Simulation summary

DFT (PBEsol) predicts that DyPtSi3 in I4mm, no. 107 has an E_form of -0.85 eV/atom.
DFT (r2SCAN) predicts that ordered PtSi1.5Ge0.5 in Pm, no. 6 has a theoretical E_gap of 0.00 eV.
DFT (r2SCAN) predicts that Ga3AlSeTe2S3 in Cm, no. 8 has a V/N of 26.1 A^3/atom.
DFT (r2SCAN) gives Li2PbS3 in Imm2, no. 44 (lattice fixed to that of Li2SnS3) a theoretical Eg (direct) of 1.407 eV.
hybrid DFT (HSE06) gives La3CoAl3Si2 in P-62m, no. 189 a V/N of 21.4 A^3/atom.
As measured, CuCrO2 (R-3m) has an ordered moment of 2.8 μB (for Cr, give or take 0.2, the largest moment of an elliptical helix, at 5 K, by neutron diffraction, on a single crystal). hybrid DFT (HSE06) gives cuprous chromite (CuCrO2) in Cmcm, no. 63 (under uniaxial strain of +3% in the [100] direction) a maximum local spin moment of 2.855 μ_B.
hybrid DFT (HSE06) gives Zn4Te3Se in Cm a mh* (harmonic average over directions) of 0.372 m0, a polycrystalline shear modulus in the Voigt-Reuss-Hill approximation of 9.59 GPa, a polycrystalline Young's modulus (Hill) of 26.14 GPa, a frequency of the highest optical mode at Γ in the computed cell of 228.9 cm^-1, an enthalpy of mixing ΔH_mix from the I4/m end members ZnSe and ZnTe of 11.89 meV/atom and a Poisson's ratio (Hill) of 0.363.
DFT (r2SCAN) gives Ti3MoNi2 in P4/mmm, no. 123 an E_form of -0.28 eV/atom.
DFT (PBEsol) predicts that Cs5H3F2 in C2/m, no. 12 (biaxially strained by +2.4% in the (001) plane) (remark: without LO-TO splitting) has a maximum zone-center phonon frequency (no LO-TO splitting) of 631 cm^-1.
MVS predicts that Rb2PdOSe in Imm2, no. 44 ([010]–[001] shear strain: +1.8%) has a theoretical Eg (direct) of 1.568 eV.
optB86b-vdW predicts that TaPt2S3Se3 in P3m1, no. 156 (under uniaxial strain of -0.8% in the [1-100] direction) has an average DOS within approximately ±0.2 eV of the Fermi level of 0.253 states/eV per atom.
DFT (r2SCAN) predicts that Cs2GeCl5Br in I4mm, no. 107 (under uniaxial strain of +0.8% in the [110] direction) has a lowest optical phonon frequency at Γ (imaginary shown as negative) of 47.73 cm^-1.
RPA@r²SCAN predicts that ZrV2C2 in R-3m, no. 166 has an E_form of -0.57 eV/atom.
hybrid DFT (HSE06) gives VPd5Zn in P4/mmm, no. 123 a C33 of 192.0 GPa, a C44 of 92.55 GPa, a Poisson's ratio (Hill) of 0.300, an isotropic aggregate VP of 4.985 km s⁻¹, a transverse elastic wave velocity in the polycrystal of 2.662 km s⁻¹ and an elastic Debye temperature θD of 358.0 K.
SCAN+rVV10 predicts that Al4PAs2Sb in P-42m, no. 111 has an E_form of -0.48 eV/atom.
DFT (r2SCAN) gives TiIrRhIn in I-4m2 an E_form of -0.73 eV/atom.